First-principles data

Mg2TiCd (P4/mmm) | PBEsol | lowest optical phonon frequency at Γ (imaginary shown as negative) 142.8 cm⁻¹
BaSrHgSi (F-43m) | HSE06 | calculated VBM–CBM gap 0.25 eV
Ni3Au2Zn3 (P-4m2), +0.75% uniaxial strain along [001] | CHGNet 0.3.0 (machine-learned potential) | energy relative to the unstrained structure 0.101 meV/atom | uniaxial stress (tension positive) 0.329 GPa
Ru3Ge (P63/mmc) | PET-OMat-S (machine-learned potential) | formation energy per atom 0.14 eV atom⁻¹
BaZnSb2 (I4/mmm) | HSE06 (remark: doubtful: it includes the strain energy of another functional's geometry) | formation energy per atom -0.73 eV atom⁻¹
Ti2MnIr2PdAl2 (P-4m2) | HSE06 | density of states within about 0.2 eV of the Fermi energy 0.197 states/eV per atom
PtAs (P63/mmc) | HSE06 | calculated VBM–CBM gap 0.00 eV
calcite-type FeBO3, [0001] axis strained uniaxially by +1% | r²SCAN | average volume per atom 9.0 Å³/atom [lab value: unstrained FeBO3 (R-3c): volume 8.95 Å³/atom (diffraction)]
zinc-blende GaN (F-43m) | PBEsol | average volume per atom 11.4 Å³/atom [lab value: GaN (P63mc): volume 11.52 Å³/atom (diffraction)]
RbPtO6I (P312) | PBEsol | lowest optical phonon frequency at Γ (imaginary shown as negative) 68.27 cm⁻¹ | ⟨ε∞⟩ 4.165 | directionally averaged long-wavelength refractive index 2.041 | birefringence (ne − no) -0.627
C14H22CuN4 (P-1), at 1 GPa | PBEsol+SOC | highest spin moment of any atom 0.002 Bohr magnetons
YCu2Sn2 (P4/nmm) | MS0 (remark: doubtful: it includes the strain energy of another functional's geometry) | formation energy per atom -0.47 eV atom⁻¹